Calculated properties

With DFT (r2SCAN), we obtain for MnRh3Si2 [P2_1/m, monoclinic] a G-modulus of 67 GPa and a tensile modulus of 179 GPa. Calculations on Hf [P6/mmm, hexagonal] with DFT (r2SCAN) yield a volume of 22.1 Å^3/atom. In experiments on Hf (P63/mmc), the volume is 22.38 Å³/atom (diffraction). With DFT (r2SCAN), we obtain for CuMnS2 [Pna2_1, orthorhombic] a volume of 19.0 Å^3/atom. Calculations on Na3H2(BH4) [Cc, monoclinic] with DFT (r2SCAN) yield a volume of 12.7 Å^3/atom. With DFT (r2SCAN), we obtain for BaWO4 [I41/amd] a volume of 19.3 Å^3/atom. Calculations on BaCuScS3 [Cmcm, orthorhombic] with r²SCAN+rVV10 yield a magnetic moment of 0.00 μB per atom. Calculations on K2Sn2S5 [C2/c, monoclinic] with r²SCAN+rVV10 yield a density ρ of 3.36 g/cm³ and a cohesive energy of 3.62 eV per atom. In the lab, it shows a density of 3.35 g/cm³ (monoclinic, calculated from the measured cell, X-ray). Calculations on CsNbI4Cl2 [Cm, monoclinic] with HSEsol yield a theoretical bandgap of 1.44 eV. With r²SCAN+U+rVV10, we obtain for Rb3Fe2Br2Cl7 [C2/m, monoclinic] a volume of 26.4 Å^3/atom. Calculations on NaAuS [Fddd, orthorhombic] with DFT (PBE) yield a G-modulus of 9.8 GPa and a tensile modulus of 27 GPa. Calculations on AgTaCl7 [P-1, triclinic] with r²SCAN+rVV10 yield an E_form of -1.26 eV per atom. Calculations on Ac2BiAs [R-3m] with r²SCAN+rVV10 yield an E_form of -1.51 eV per atom. Calculations on Na2ZnH4 [I-42d, tetragonal] with DFT (r2SCAN) yield a magnetic moment of 0.00 μB per atom. With DFT (r2SCAN), we obtain for Li4TeO4 [C2/m, monoclinic] a magnetic moment of 0.00 μB per atom. Calculations on MnHfO3 [R3c, rhombohedral] with PBEsol+U yield a high-frequency dielectric constant of 4.77, a lowest optical phonon frequency ω_opt(Γ) of 122 cm-1 and a highest zone-centre vibrational frequency including the LO shift of 748 cm-1. Calculations on Li2S [P-62m, hexagonal] with hybrid DFT (HSE06) yield an E_form of -1.39 eV per atom. Measurements on Li2S (cubic, Fm-3m) find a formation enthalpy of -447 kJ/mol, or -1.54 eV/atom. With r²SCAN+U, we obtain for CrMoF5 [P-1, triclinic] a largest atomic magnetic moment of 2.41 Bohr magnetons, a magnetization of 0.00 T and a magnetic energy difference ΔE = E_other − EFM (lowest-energy other order) of -211 meV per magnetic atom. With DFT (PBE), we obtain for MnFeCoAs [F-43m, cubic] a density ρ of 8.63 g/cm³, a formation energy ΔEcp relative to the most competing phases of 105 meV per atom, a cohesive energy of 4.28 eV per atom and a density of states at the Fermi level of 0.45 per eV per atom. With hybrid DFT (HSE06), we obtain for Mn2TlAsTe [I4mm] a magnetic moment of 0.00 μB per atom. Calculations on Sr2CuGaO3S [P4/nmm, tetragonal] with hybrid DFT (HSE06) yield a theoretical bandgap of 2.06 eV. Experimentally, it has a band gap of 2.43 eV (powder, diffuse reflectance). Calculations on LiCo2O4 spinel with r²SCAN+rVV10 yield a density ρ of 5.09 g/cm³, a formation energy ΔEcp relative to the most competing phases of -32 meV per atom, a cohesive energy of 4.85 eV per atom and a density of states at the Fermi level of 0.58 per eV per atom. With DD-r²SCANH with spin-orbit coupling, we obtain for Na2ThS3 [C2/m, monoclinic] an offset of the lowest direct gap above the band gap computed with DD-r²SCANH of 0.05 eV. Calculations on MoOCl3 [P4_2nm, tetragonal] with r²SCAN+rVV10 yield a theoretical lowest direct bandgap of 0.96 eV. With DFT (r2SCAN), we obtain for TiGe2O6 [P4_2/mnm, tetragonal] a high-frequency dielectric constant ε∞ (r2SCAN) of 4.99.